C3H6BrLiN2 (P21/c): calculated and measured properties

Volume: calculated: r2SCAN+rVV10 11.63 Å³/atom | lab: 12.48 Å³/atom (200 K, diffraction)